Within Meep, on r2SCAN, Ba2IrSiO6 [Fm-3m] is found to have an extinction ratio of the wire-grid polariser at a wavelength of 248 nm of 10.0 dB and a transmission of the wire grid at 248 nm of 67 %.

GeS2 [No. 227] was studied in hybrid DFT (HSE06), where its theoretical bandgap energy equals 1.12 eV. Measurements on GeS2 (amorphous) find an optical gap of 3.07 eV (298 K, Tauc gap).

Within DFT (r2SCAN), Pd2InSn2 [No. 127] is found to have a formation energy from the elements of -0.24 eV atom⁻¹.

Within strained cells' levels (r2SCAN, without spin-orbit coupling), Sr5Bi2O2 [No. 123] is found to have a DP constant for holes of 3.2 eV.

Within DFT (PBEsol), NdCo2Ge2 [No. 139] is found to have a formation energy from the elements of -0.65 eV atom⁻¹.

Within DFT (r2SCAN), the filled β-manganese Mo3Co2N (210) surface is found to have a work function Φ of 4.03 eV.

Hf6ON2 [P-31m] was studied in DFT (r2SCAN), where its intrinsic (phonon-limited) resistivity along the easy transport direction at 300 K equals 108.18 μΩ-cm.

In5Te [No. 8] was studied in r2SCAN+rVV10, where its density equals 6.88 g/cm^3, its ΔE vs. competing phases equals 65 meV per atom, its energy of cohesion equals 2.70 eV atom⁻¹ and its total density of states (TDOS) at E_F equals 0.40 per eV per atom.

Within hybrid DFT (HSE06), PbFCl-type NdSeF (remark: 4f levels left out) is found to have a theoretical direct gap E_g^dir of 1.72 eV.

Within r2SCAN+U, NaCu3F7 [No. 15] is found to have a theoretical direct gap E_g^dir of 3.06 eV.

Within DFT (r2SCAN), Ca5Ga6O14 [No. 36] is found to have a magnetic moment of 0.00 μB per atom.

Mg3OsO6 [No. 148] was studied in DFT (r2SCAN), where its formation energy from the elements equals -2.21 eV atom⁻¹.

Within r2SCAN with the coupling to phonons, W3NiB3 [No. 63] is found to have a γ (r2SCAN) of 6.12 mJ/(mol K²).

Within strained cells' stresses (r2SCAN+rVV10), InSe [P63mc] (temperature: 600, bands: hse06, carriers: electrons, doping: 19) is found to have a P-wave modulus M as provided to AMSET of 48 GPa.

Within DFT (r2SCAN), the Ni3RhAl4 (104) surface [No. 123] (no spin) is found to have a surface energy σ of 1.80 J m-2.

LuGaO3 [No. 185] was studied in r2SCANh, where its magnetic moment equals 0.00 μB per atom.

Within r2SCAN+rVV10, BaYCuS3 [Cmcm] is found to have a maximum acousto-optical figure of merit n⁶p²/(ρv³) for longitudinal sound waves of 11.72 10⁻¹⁵ s³/kg, a highest value of the Brillouin figure n⁷p²/(ρv) of 572.7 10⁻⁹ m² s/kg, a dn_avg/dP of 12.30 10⁻³ per GPa and a max. stress optical coefficient (SOC) of 10 per TPa.

the Li4Ti2O5 (001) surface [No. 65] was studied in DFT (r2SCAN), where its surface energy σ equals 0.91 J m-2.

BaTiO3 [No. 38] was studied in DD-RSH-CAM with spin-orbit coupling, where its theoretical minimum direct energy gap less the fundamental gap with the dielectric-dependent range-separated hybrid DD-RSH-CAM equals 0.42 eV.

the CaHgSn (20-23) surface [No. 186] was studied in DFT (r2SCAN), where its surface energy σ equals 0.78 J m-2.

Dy2SiO5 [C2/c] was studied in PBE0 (remark: 4f levels left out), where its theoretical bandgap energy equals 7.09 eV.

the cubic perovskite KNbO3 (211) surface was studied in DFT (r2SCAN) (remark: may be polar), where its surface energy σ equals 2.13 J m-2.

BaP2 [No. 14] was studied in strained cells' stresses (r2SCAN+rVV10), where its P-wave modulus M as provided to AMSET equals 74 GPa.

Within r2SCAN+U, Cr2Sb2O11 [No. 155] is found to have a volume per atom of 13.9 Å^3/atom.

half-Heusler TiPtGe [No. 216] was studied in derived from AMSET without the carriers' screening of phonons (r2SCAN's bands fitted to HSE06's, with spin-orbit coupling), and from the phonons' Boltzmann equation (r2SCAN), where its peak p-type ZT at 900 K with the lattice thermal conductivity scaled from 300 K equals 0.4642.

Zn3BeS4 [R3m] was studied in DFT (r2SCAN), where its BTE-calculated LTC along the a axis at 300 K using r2SCAN equals 19.32 W/m-K, its lattice thermal cond. κ_latt ∥ b (T = 300 K, r2SCAN, Boltzmann eq.) equals 19.32 W/m-K, its r2SCAN BTE lattice thermal conductivity along c at 300 K equals 16.82 W/m-K, its phonon mean free path at 50% cumulative lattice thermal conductivity at 300 K (BTE, r2SCAN) equals 156.0 nm, its direction-averaged phonon thermal conductivity of the isotopically pure crystal at 300 K from the Boltzmann transport equation with r2SCAN equals 19.78 W/m-K and its four-phonon scattering rate of heat-carrying phonons normalized to their total rate at 300 K (Boltzmann equation, r2SCAN functional) equals 10.7 %.

Within r2SCAN+rVV10, Sc4Te4Se [No. 12] is found to have a formation energy from the elements of -1.52 eV atom⁻¹.

delafossite LaCuO2 was studied in DFT (r2SCAN), where its bulk modulus K equals 108 GPa. In the lab, it shows a bulk modulus of 154 GPa (delafossite, powder, 298 K, 3rd-order Birch-Murnaghan fit, high-pressure XRD).

Gd2ReO5 [P4/n] was studied in DFT (r2SCAN), where its volume per atom equals 13.1 Å^3/atom. In the lab, it shows a volume of 13.13 Å³/atom (diffraction).

Within perturbation theory (r2SCAN), ordered ZnTe0.5Se0.5 [No. 115] (temperature: 300, bands: hse06, carriers: electrons, doping: 19) is found to have a high-frequency dielectric constant used as input to AMSET of 7.2.

the Cr6O11 (010) surface [No. 2] was studied in DFT (r2SCAN), where its surface energy σ equals 1.45 J m-2.

the PbPtTe (100) surface [No. 198] was studied in DFT (r2SCAN), where its surface energy σ equals 0.59 J m-2.